| Crystal | Space group | System | Method | Remark | Result | measured |
|---|---|---|---|---|---|---|
| rubidium hexaiodotellurate | Fm-3m, cubic | - | r2SCAN0 | - | atomic volume 44.6 Å³/atom | - |
| zinc aluminate spinel | - | - | hybrid DFT (HSE06) | - | unit-cell edge length a 8.083 Å | a = 8.1 Å (H1_1 (spinel type), diffraction) |
| europium diselenide | I4/mcm, tetragonal | - | DFT-PBEsol | - | atomic volume 24.4 Å³/atom | - |
| rhodium silicide | P21/c, monoclinic | - | r2SCAN0 | - | unit-cell edge length a 4.544 Å; b-axis length 4.528 Å; unit-cell edge length c 5.499 Å; angle β between lattice vectors a and c 115.58 deg | a = 4.588, b = 4.568, c = 5.535 Å (on the paper's own axes) |
| calcite calcium carbonate | - | - | PBE0 | - | G (polycrystalline average) 34.1 GPa; isotropic Young's modulus 89.5 GPa; polycrystalline Poisson's ratio ν 0.311; elastic modulus C11 155 GPa; elastic modulus C12 61.0 GPa; elastic modulus C13 55.7 GPa | shear modulus = 32 GPa (calcite, isotropic polycrystal average), Young's modulus = 85 GPa (calcite), Poisson's ratio = 0.32 (calcite, isotropic polycrystalline average), C11 = 144 GPa (calcite), C12 = 53.9 GPa (calcite), C13 = 51.1 GPa (calcite) |
| Cs2In2(Te4O10)(TeO3)2 | P-1, triclinic | geometry: r2SCAN | an optimally tuned hybrid with spin-orbit coupling | - | calculated lowest direct bandgap 5.28 eV | - |
| Ba2HgS5 | Pnma | on the r2SCAN+rVV10 structure | LC-ωPBE | - | calculated band gap 7.73 eV | - |
| CaPtO3 | Cmcm, orthorhombic | - | LAK | - | formation energy -1.84 eV per atom | - |
| body-centered cubic tantalum | - | - | DFT-PBE | - | longitudinal acoustic velocity (vL) 4.15 km s⁻¹; shear wave velocity 1.99 km s⁻¹; Debye temperature θD 252 K | longitudinal speed of sound = 4240 m/s (293 K), transverse speed of sound = 2036 m/s, or 2.036 km/s (293 K), Debye temperature = 240 K (low-temperature value) |
| haydeeite (Cu3Mg(OH)6Cl2) | - | - | DFT (r2SCAN) | - | spin magnetic moment of Cu 0.69 μB | - |
| γ'-Bi2MoO6 | - | - | RPBE | it relaxed far from the starting structure | high-frequency dielectric constant ε∞ 4.17 | - |
| Nowotny–Juza lithium zinc nitride | - | geometry: r2SCAN | G0W0 and the Wannier-Mott model, for the lowest exciton, which may be dark or indirect | with the binding by the Wannier–Mott model | calculated optical gap 1.97 eV | band gap = 1.91 eV (at an unstated temperature) |
| chromium(II) orthosilicate | Fddd, orthorhombic | - | r2SCANh | - | atomic volume 10.9 Å³/atom | volume = 10.89 Å³/atom (diffraction) |
| HfAu3 | Pmmn, orthorhombic | - | rev-vdW-DF2 | - | atomic volume 18.0 Å³/atom | - |
| omeiite (OsAs2) | Pnnm | - | revPBE | - | atomic volume 17.6 Å³/atom | volume = 16.66 Å³/atom (298 K, diffraction) |
| olivine lithium nickel phosphate | - | - | vdW-DF2 | in its own antiferromagnetic order | magnetic moment per atom 0.00 μ_B/atom | - |